First-principles data

Formula & Space group & Case & Functional & Remark & Result & measured \\
\hline
trigonal SrCu$_2$Sb$_2$ & P-3m1 & - & r²SCAN & - & density of states N(E) averaged over approximately E$_F$ ± 0.2 eV 0.454 states/eV per atom & - \\
cubic BAs & F-43m & +1.5% biaxial strain in the (001) plane & GGA-PBEsol & - & lowest optical phonon frequency at Γ (imaginary shown as negative) 678.6 cm⁻¹; orientation-averaged phonon thermal conductivity at 300 K 1129 W/(m·K); 300 K lattice thermal conductivity (LTC) transverse to the c axis 1136 W/(m·K); lattice thermal conductivity κ$_L$ along c at 300 K 1114 W/(m·K); Tr(κ$_L$)/3 at 300 K with zero isotopic mass variance 1288 W/(m·K) & unstrained BAs (F-43m): thermal conductivity 1320 W/(m K) (295 K); unstrained BAs (cubic, F-43m): thermal conductivity 1300 W/(m K); unstrained BAs (zincblende, F-43m): thermal conductivity 1300 W/(m K) (single crystal, 298 K) \\
HfNbN & P4/nmm & - & PET-OMat-S (machine-learned potential) & - & polycrystalline shear modulus in the Voigt-Reuss-Hill approximation 99.75 GPa; Young's modulus (Voigt–Reuss–Hill average) 258.3 GPa; elastic modulus C$_{11}$ 327.0 GPa; elastic modulus C$_{12}$ 137.9 GPa; elastic modulus C$_{13}$ 148.8 GPa; elastic modulus C$_{33}$ 365.9 GPa & - \\
tetragonal Ga$_2$AlBN$_4$ & P-42m & (001) plane strained biaxially by +0.75% & GGA-PBEsol & - & bulk modulus K 220 GPa & - \\
rhombohedral magnesium cyanamide & R-3m & - & r²SCAN & - & cell volume per atom 10.8 Å3/atom & - \\
c-boron phosphide & - & under 12 GPa pressure & GFN1-xTB (tight binding) & - & directionally averaged hole effective mass (harmonic mean) 0.243 m_0 & - \\
hexagonal TiZr$_2$NbN$_4$ & P-6m2 & - & GGA-PBEsol & - & crystallographic density D$_x$ 7.286 g/cc; mean nearest-neighbor separation 2.188 Å; unit-cell parameter a 3.047 Å; c lattice constant 10.75 Å; ⟨d⟩ from the Ti site to its 6 NNs 2.156 Å & - \\
trigonal Cd$_2$MgS$_3$ & P3m1 & - & GW (G0W0 from PBE) & - & calculated lowest direct bandgap 2.657 eV & - \\
SiTiN2 & P4/nmm & - & GGA-PBEsol & without LO-TO splitting & ω$_{max}$(Γ) 758 cm⁻¹ & - \\
rock-salt HfN & Fm-3m & - & r²SCAN & - & cell volume per atom 11.6 Å3/atom & volume 11.53 Å³/atom (diffraction) \\
tetragonal NaAlGe & P4/nmm & - & optB88-vdW & - & E$_f$ -0.27 eV atom⁻¹ & - \\
Co3NiSi8 & Pm-3m & - & PET-OMAD-S (machine-learned potential) & - & transverse wave speed c$_T$ in a polycrystalline solid 4.019 km/s; θ$_D$ from elastic constants 575.3 K & - \\
Nb & Im-3m & at 6 GPa & r²SCAN & - & density of states N(E) averaged over approximately E$_F$ ± 0.2 eV 1.432 states/eV per atom; average v$_F$ 5.947 10⁵ m/s & - \\
rhombohedral TeS$_3$ & R-3c & - & HSE & - & calculated band gap E$_g$ 0.00 eV & - \\
hcp Re & P63/mmc & at 2.5 GPa & r²SCAN & - & phonon-limited in-plane resistivity ρ$_{ab}$ at 300 K 16.80 μΩ-cm; phonon-limited resistivity along the c axis at 300 K 12.03 μΩ-cm; dimensionless electron–phonon coupling λ$_{el}$-ph 0.861; electronic MFP λ$_e$ (T = 300 K) 4.971 nm & Re (P63/mmc) at ambient pressure: resistivity 17.5 μΩ cm (single crystal, in the basal plane, 275 K), electron–phonon coupling constant 0.46 (by McMillan's formula, McMillan formula from Tc and Debye temperature); Re (hcp, P63/mmc) at ambient pressure: resistivity 17.63 μΩ cm (single crystal, along c, 300 K) \\
zinc-blende BeSe & F-43m & at 4 GPa & GGA-PBE & - & calculated band gap E$_g$ 3.51 eV & BeSe (F-43m) at ambient pressure: band gap 4.2 eV \\